Calculated properties

Calculations on GeSb2Te4 in R3m (+2% biaxial strain in the (0001) plane) with r2SCAN+rVV10 (remark: without LO-TO splitting) yield a highest-frequency Γ mode without LO–TO splitting of 177 cm-1. Experiment gives GeSb2Te4 (alloy, R-3m) a highest zone-centre phonon of 172.5 cm⁻¹ (film, Raman scattering at 633 nm). Calculations on Pt3Si2 in R-3m with PBEsol yield a K_0 of 193 GPa. Calculations on BeCdZn2Se4 in Pmm2 with PBEsol yield a formation energy of -0.64 eV/atom. With PBEsol+DMFT, we obtain for CoBi2O6 in P-31m (+1.6% uniaxial strain along [0001]) a highest long-lived on-site d-electron moment in the paramagnetic (PM) phase of 2.829 Bohr magnetons and a largest equal-time local magnetic moment of any d shell of 2.869 Bohr magnetons.